DFT results

## Cu2AlGaO4 (space group P-6m2)
DD-r2SCANH results
calculated lowest direct bandgap: 4.321 eV

## monoclinic Cs2BaZn2S4 (space group C2/m), cell parameters taken from Cs2BaZn2Se4
DD-RSH-CAM results
calculated lowest direct bandgap: 4.015 eV

## tetragonal Ag2AlGaSe4 (space group I-4), +1.6% (001) biaxial strain
DFT-PBEsol results
calculated lowest direct bandgap: 0.629 eV

## orthorhombic Mg2Pb3Se3S2 (space group Imm2), under uniaxial strain of +1.5% in the [100] direction
DFT (LDA) results
calculated lowest direct bandgap: 0.979 eV

## BaPbZn2O2S2 (space group P3m1)
hybrid DFT (HSE06) results
calculated lowest direct bandgap: 3.365 eV

## Sr2FeCuO4 (space group C2/m)
hybrid DFT (HSE06) results
calculated lowest direct bandgap: 2.770 eV
largest single-site spin moment (m_max): 2.640 μB

## tetragonal CuAlBr4 (space group I-4), cell parameters taken from CuGaBr4
B1WC results
calculated lowest direct bandgap: 4.040 eV
experiment: unstrained CuAlBr4 (P-42c): optical gap = 4.39 eV (powder, diffuse reflectance onset)

## Zn7S3Se4 (space group Imm2), -1% biaxial strain in the (001) plane
DFT-PBEsol results
calculated lowest direct bandgap: 1.336 eV

## orthorhombic Cl (space group Cmce)
DFT (LDA) results
calculated lowest direct bandgap: 2.145 eV

## rhombohedral LiN3 (space group R-3m)
hybrid DFT (HSE06) results
calculated lowest direct bandgap: 5.458 eV
directional harmonic mean hole mass ⟨1/mh*⟩⁻¹: 1.891 m_e

## tetragonal HfGeS4 (space group I41/a)
evGW0@r2SCAN results
calculated lowest direct bandgap: 1.676 eV

## triclinic Ag3AuHg2O8 (space group P-1), uniaxially strained by +2% along [100], zero transverse strain
BEEF-vdW results
calculated lowest direct bandgap: 0.905 eV

## Sn3GeO8 (space group Pmmm), +1% biaxial strain in the (010) plane, other dimensions held
HSE06@PBE results
calculated lowest direct bandgap: 2.366 eV

## orthorhombic BaSrAl4S8 (space group C222), +1% (100) biaxial strain
TPSSh results
calculated lowest direct bandgap: 4.848 eV

## trigonal Ca3Ga3Si2SbO14 (space group P321), +3% (0001) biaxial strain
mBEEF results
calculated lowest direct bandgap: 4.348 eV

## scheelite-type BaWO4, uniaxially strained by -3.6% along [001], zero transverse strain
GW (G0W0@r2SCAN) results
calculated lowest direct bandgap: 7.185 eV